compound  symmetry  system  theory  result  expt.
CrRb2Br4  P4/mmm, #123  -  r2SCAN+rVV10  net magnetic moment μ 0.00 μB/atom  -
AuMnK2F8  C2/m, #12  -  r2SCAN+U+rVV10  ρ 4.30 g/cm³; decomposition energy ΔEd (compound minus competing phases) 38 meV/atom  -
CrFeMn2O6  Ibca, #73  -  r2SCAN+U  ρ 5.01 g/cm³; decomposition energy ΔEd (compound minus competing phases) 42 meV/atom  -
AlTlI4  Pmn21, #31  -  HSEsol  volume per atom 43.6 Å3/atom  -
Na3Cr(PO4)2  C2/m  -  r²SCAN  maximum on-site magnetic moment 2.43 μB; saturation magnetization 0.00 T; ferromagnetic stabilization energy relative to the lowest competing magnetic order -3 meV per magnetic atom  Na3Cr(PO4)2 (C2/c): saturation moment per atom 0.2071 μB (powder, in a saturating field, 1.6 K, pulsed-field magnetisation scaled to SQUID data)
FeSi-type RuSi  P213  -  r2SCAN+rVV10  formation energy per atom -0.67 eV/atom  RuSi (phase not stated): formation enthalpy -84.098 kJ/mol
Sr(OH)2·H2O  Pc, #7  -  HSE06  computed lowest direct bandgap 6.63 eV  -
rock-salt CaTe  Fm-3m, #225  -  r²SCAN  ρ 4.29 g/cm³; atomisation energy per atom 4.10 eV/atom  density 4.33 g/cm³ (B1), cohesive energy 662 kJ/mol (heats of formation)
AlOCl  Pmmn  -  optB86b-vdW  formation energy per atom -2.57 eV/atom  formation enthalpy -794.8 kJ/mol (powder, 298 K, solution calorimetry)
Pt3Ca2O8  R-3m, #166  -  r2SCAN+rVV10  ρ 7.75 g/cm³; decomposition energy ΔEd (compound minus competing phases) 7 meV/atom; atomisation energy per atom 5.08 eV/atom  -
Mn2Sc7S10  C2/m  -  r2SCAN+rVV10  ρ 3.58 g/cm³; decomposition energy ΔEd (compound minus competing phases) 37 meV/atom; density of states at the Fermi level 0.37 per eV per atom  -
CdCeF6  P21/m, #11  -  r²SCAN  shear modulus 32 GPa; Young modulus 83 GPa  -
Nb3O5I5  P1, #1  -  the learned potential PET-MAD, at its own relaxed structure and not DFT's  volume after relaxation with a machine learning potential 30.10 Å3/atom; MLIP formation energy (MLIP-relaxed structures) -1.739 eV/atom; energy relative to competing phases from a machine-learning potential at its own optimized geometries 82 meV/atom  -
WO3  R3c  -  r²SCAN  volume per atom 13.5 Å3/atom  WO3 (P21/c): volume 13.24 Å³/atom (diffraction)
Cu2O5S  P-1, #2  -  r2SCAN+rVV10  net magnetic moment μ 0.00 μB/atom  CuS0.5O2.5 (alloy, C2/m): saturation moment per atom 0.0575 μB (along b, 1.5 K, neutron diffraction)
Fe2Se3  C2/m, #12  -  GGA-PBE  net magnetic moment μ 0.00 μB/atom  -
Ni2YB3  I4/mmm, #139  -  r²SCAN  ρ 5.89 g/cm³; decomposition energy ΔEd (compound minus competing phases) 154 meV/atom; atomisation energy per atom 5.76 eV/atom; density of states at the Fermi level 0.30 per eV per atom  -
SnLu3N  Pm-3m, #221  -  r²SCAN  shear modulus 63 GPa; Young modulus 157 GPa  -
MnGeF6  R-3, #148  -  GGA-PBEsol  net magnetic moment μ 0.00 μB/atom  -
NbKS2  P63/mmc, #194  -  LAK  computed difference between the direct and fundamental band gaps (LAK) 0.40 eV  -
Cr2NbO6  P42/mnm  -  r2SCAN+U  ρ 5.21 g/cm³; decomposition energy ΔEd (compound minus competing phases) 23 meV/atom; density of states at the Fermi level 0.21 per eV per atom  -
HfSiP2N6  C2/c  -  PBEsol, harmonic  minimum PBEsol ω_opt at Γ (< 0 if imaginary) 107 1/cm; PBEsol maximum zone-center phonon frequency without the nonanalytic term 1102 1/cm; lowest phonon frequency at cell-doubling q-points (PBEsol, negative if imaginary) 102 1/cm; largest imaginary phonon frequency from PBEsol (shown as negative, 0 if none) 0 1/cm; PBEsol highest phonon frequency ω_max 1175 1/cm; centroid of the PBEsol phonon density of states 561 1/cm  -
CaBe2Ge2-type Ir2YSi2  -  compare: structure  RPBE  RPBE equilibrium volume 17.08 Å3/atom; energy of formation E_f at the RPBE level -1.041 eV/atom  volume 16.12 Å³/atom (293 K, diffraction)
PbPd2BaAs  I4/mmm, #139  -  r²SCAN  computed bandgap energy 0.00 eV  -